Relaxed structures from a DFT study of Sb on Si's site in Si2ON2 (Cmc21)

They can include metastable forms and reference structures, such as a clean host or a free molecule. Learned potentials proposed many of the starting structures, and made any amorphous part.

A periodic cell (N32O16SbSi31, charge -3), relaxed in r2SCAN with forces of up to 0.39 eV/Å left:
80
Lattice="8.8846 -5.5009 0 -8.8846 -5.5009 0 0 -5.5009 -9.712" pbc="T T T"
Si 2.911 -12.89 -9.688
Si 1.632 -10.109 -9.684
Si 2.862 -7.318 -9.679
O -4.399 -12.548 -9.575
O 4.502 -12.672 -9.47
O 0.02 -9.881 -9.514
N 6.17 -9.122 -9.156
N -1.846 -11.842 -9.04
N -2.506 -9.085 -8.991
N 2.594 -8.907 -8.959
N -1.902 -6.351 -8.966
N 2.408 -14.33 -8.93
N -6.966 -11.702 -8.946
N 2.057 -11.602 -8.938
O -0.849 -13.893 -7.742
Si -1.334 -12.249 -7.384
Si 6.339 -9.036 -7.379
Si 1.737 -11.739 -7.251
Si -2.859 -9.257 -7.304
Si -6.056 -9.088 -7.315
Si 3.082 -9.018 -7.288
Si -1.526 -6.448 -7.28
Si 1.616 -6.328 -7.349
O -4.472 -9.447 -7.113
O 4.636 -9.355 -7.103
O 0.046 -6.728 -6.983
O 0.172 -11.795 -6.929
N -1.946 -10.494 -6.612
N -2.467 -7.71 -6.567
N 2.558 -13.058 -6.507
N -2.616 -13.039 -6.497
N -6.971 -10.303 -6.52
N 2.189 -10.267 -6.485
N 2.599 -7.524 -6.512
N -1.967 -4.965 -6.541
Si -1.53 -10.307 -4.982
Si 1.642 -10.144 -4.862
Si -2.834 -7.546 -4.901
Si 5.978 -7.479 -4.867
Si -1.605 -4.754 -4.896
Si 1.542 -4.649 -4.868
Si -5.999 -7.407 -4.836
Si 2.898 -7.383 -4.845
O 0.035 -9.896 -4.71
O -4.397 -7.197 -4.6
O -0.043 -4.378 -4.596
O 4.452 -7.083 -4.457
N -2.458 -9.063 -4.164
N -1.886 -11.793 -4.14
N 2.015 -11.64 -4.068
N 6.325 -9.031 -4.123
N -6.451 -8.894 -4.088
N 2.491 -8.868 -4.087
N -1.921 -6.284 -4.146
N 1.975 -6.131 -4.097
Si -2.862 -9.181 -2.502
Si -1.552 -6.402 -2.477
Si 7.326 -6.448 -2.478
Si 2.812 -9.057 -2.407
Si 1.625 -6.268 -2.427
Si -7.323 -6.241 -2.376
Si -2.915 -3.683 -2.449
Si 2.856 -3.506 -2.424
O -4.455 -9.405 -2.274
O 0.043 -6.607 -2.253
O 0.01 -12.243 -2.212
O 4.386 -9.47 -2.17
N 1.708 -10.167 -1.762
N -2.451 -7.675 -1.764
N -2.007 -10.467 -1.733
N 6.403 -7.687 -1.697
N -6.359 -7.498 -1.672
N 2.585 -7.486 -1.678
N -1.973 -4.919 -1.7
N 1.957 -4.761 -1.661
Sb 0.547 -9.123 -0.188
Si -2.869 -7.527 -0.086
Si -1.546 -4.81 -0.016
Si 7.218 -4.838 -0.041
Si -2.834 -2.072 -0.012
